{"formula": "BaPtP", "sg": "P213", "xc": "PET-OMat-S (machine-learned potential)", "average volume per atom [Å3/atom]": 24}
{"formula": "Li2PbSn", "sg": "P4/mmm", "case": "+1.5% strain applied along the [110] axis", "xc": "vdW-DF-cx", "average volume per atom [Å3/atom]": 22}
{"formula": "Sc2InP3", "sg": "P-6m2", "xc": "MS2", "density of states N(E) averaged over approximately EF ± 0.2 eV [states/eV per atom]": 0.172}
{"formula": "TaZn2", "sg": "Cmmm", "xc": "DFT (PBEsol)", "density of states N(E) averaged over approximately EF ± 0.2 eV [states/eV per atom]": 0.293}
{"formula": "Zr10CrSb5", "sg": "I422", "case": "+2% uniaxial strain along [110], other dimensions held", "xc": "DFT (PBEsol)", "density of states N(E) averaged over approximately EF ± 0.4 eV [states/eV per atom]": 0.852, "energy relative to the unstrained structure [meV atom⁻¹]": 5.917, "uniaxial tensile stress (negative in compression) [GPa]": 4.476}
{"formula": "Pb3S2Se", "sg": "P-3m1", "xc": "PET-OMAD-S (machine-learned potential)", "frequency of the lowest Γ-point optical mode (negative values denote imaginary frequencies) [cm⁻¹]": 42.49}
{"formula": "rock-salt copper monoiodide", "xc": "GFN1-xTB (tight binding)", "total energy per atom referenced to the wurtzite (B4) structure [meV atom⁻¹]": 205.4}
{"formula": "GeHfO4", "sg": "P6_3mc", "xc": "r2SCAN meta-GGA", "theoretical lowest direct band-gap energy E_dir [eV]": 5.190}
{"formula": "YScInN3", "sg": "Imm2", "xc": "DFT (PBEsol)", "frequency of the lowest Γ-point optical mode (negative values denote imaginary frequencies) [cm⁻¹]": 119.8, "average electronic part of the relative permittivity": 9.530, "isotropically averaged refractive index n(λ → ∞)": 3.087}
{"formula": "AuCuIn", "sg": "P3m1", "xc": "MACE-MPA-0 (machine-learned potential)", "frequency of the lowest Γ-point optical mode (negative values denote imaginary frequencies) [cm⁻¹]": 48.66}
{"formula": "AlGe2TaO6", "sg": "Fm-3m", "case": "under 4 GPa pressure", "xc": "DFT (PBE)", "theoretical band-gap energy [eV]": 2.0}
{"formula": "Ce2Al2GeSi", "sg": "Imm2", "case": "-1% strain applied along the [001] axis", "xc": "DFT (PBE)", "net magnetic moment μ [μ_B/atom]": 0.3}
{"formula": "LaPbAlNbO6", "sg": "F-43m", "case": "(001)-plane biaxial strain: -1.5%", "xc": "PET-MAD-S 1.6 (machine-learned potential)", "energy relative to the unstrained structure [meV atom⁻¹]": 5.576, "direction-averaged in-plane stress σip (positive for tension) [GPa]": -5.201}
{"formula": "MnFe3", "sg": "Pmm2", "case": "(010)-plane biaxial strain: -1.6%", "xc": "MEAM (force field)", "energy relative to the unstrained structure [meV atom⁻¹]": 5.312, "direction-averaged in-plane stress σip (positive for tension) [GPa]": -4.642}
{"formula": "4H-zinc monosulfide", "sg": "P6_3mc", "xc": "AM05", "average volume per atom [Å3/atom]": 19, "measured": "volume = 19.81 Å³/atom (4-layer polytype, diffraction)"}
{"formula": "Cs2KLiCl4", "sg": "P4mm", "xc": "HSE06 hybrid DFT", "theoretical band-gap energy [eV]": 5.2}
{"formula": "ramsdellite manganese(IV) oxide", "sg": "Pnma", "xc": "DFT (PBE)", "unit-cell parameter a [Å]": 9.291, "length of lattice vector b [Å]": 2.870, "unit-cell parameter c [Å]": 4.599, "mass density [g cm⁻³]": 4.708, "average nearest-neighbor distance [Å]": 1.890, "shortest O–neighbor distance in the first coordination shell [Å]": 1.882, "measured": "a = 9.323, b = 2.848, c = 4.453 Å (diffraction, on the paper's own axes), density = 4.83 g/cm³ (ramsdellite, measured specific gravity)"}
{"formula": "Au3TaS2Te2", "sg": "Cmm2", "xc": "SCAN", "formation enthalpy [eV per atom]": -0.4}
{"formula": "RbNaPb2Cl6", "sg": "P4/mmm", "case": "under 1.5 GPa pressure", "xc": "PBE+D3", "average electron effective mass [m₀]": 0.81}
{"formula": "CuInC2O6", "sg": "R-3", "xc": "DFT (PBE)", "unit-cell parameter a [Å]": 4.850, "unit-cell parameter c [Å]": 16.09, "mass density [g cm⁻³]": 4.534, "average nearest-neighbor distance [Å]": 1.487, "shortest In–neighbor distance in the first coordination shell [Å]": 2.203, "maximum distance from In to its first-shell neighbors [Å]": 2.203}
{"formula": "FeCoB2", "sg": "P2_1/m", "case": "(001)-plane biaxial strain: -0.8%", "xc": "PET-OMat-S (machine-learned potential)", "energy relative to the unstrained structure [meV atom⁻¹]": 1.462, "direction-averaged in-plane stress σip (positive for tension) [GPa]": -3.745}
{"formula": "Ta4TiN5", "sg": "P-6m2", "xc": "DFT (PBEsol)", "density of states N(E) averaged over approximately EF ± 0.2 eV [states/eV per atom]": 0.311}
{"formula": "BaSrTi2O6", "sg": "Fm-3m", "case": "at 20 GPa", "xc": "MACE-MPA-0 (machine-learned potential)", "average volume per atom [Å3/atom]": 12}
{"formula": "ScGaO3", "sg": "Pnma", "xc": "optB88-vdW", "remark": "doubtful: it includes the strain energy of another functional's geometry", "formation enthalpy [eV per atom]": -2.9}
{"formula": "PdNi3Ge4", "sg": "Pm", "xc": "DFT (PBEsol)", "DOS at the Fermi level [states/eV per atom]": 0.275}
{"formula": "ordered Sc0.8In0.2N", "sg": "C2/m", "xc": "SevenNet-l3i5 (machine-learned potential)", "G_Hill [GPa]": 115.2, "Hill-averaged Young's modulus [GPa]": 287.5, "isotropic Poisson ratio (VRH)": 0.248, "longitudinal acoustic velocity (polycrystalline average) [km s⁻¹]": 8.187, "S-wave velocity of the polycrystalline material [km s⁻¹]": 4.742, "Debye temperature ΘD from the average sound velocity [K]": 687.9}
{"formula": "titanium orthosilicate", "sg": "Cmmm", "case": "+2.4% strain applied along the [100] axis", "xc": "DFT (PBE)", "maximum distance from Si to its first-shell neighbors [Å]": 1.880, "mean ε_trans [%]": -0.343}
{"formula": "WO3", "sg": "Pm-3m", "xc": "DFT-LDA", "mass density [g cm⁻³]": 7.067, "average nearest-neighbor distance [Å]": 1.895, "unit-cell parameter a [Å]": 3.791, "smallest separation between any tungsten atom and another atom [Å]": 1.895, "measured": "a = 3.772 Å (powder); WO3 (α): density = 7.29 g/cm³ (theoretical (fully dense) density)"}
{"formula": "Hf3Mo3C2N4", "sg": "P3m1", "case": "+1.5% biaxial strain in the (11-20) plane, other dimensions held", "xc": "DFT-LDA", "density of states N(E) averaged over approximately EF ± 0.4 eV [states/eV per atom]": 0.416, "direction-averaged in-plane stress σip (positive for tension) [GPa]": 11.44}
{"formula": "ordered GaP0.25As0.75", "sg": "Amm2", "xc": "DFT-LDA", "theoretical band-gap energy [eV]": 0.8, "measured": "GaP0.25As0.75 (alloy, F-43m): band gap = 1.72 eV (film, photoluminescence)"}
{"formula": "InGa3AlAs5", "sg": "C2", "case": "C2 order with 40% unlike pairs", "xc": "DFT (PBEsol)", "formation enthalpy [eV per atom]": -0.3}
{"formula": "cadmium diiodide", "case": "two-dimensional crystal", "xc": "DFT (PBE)", "theoretical lowest direct band-gap energy E_dir [eV]": 2.725}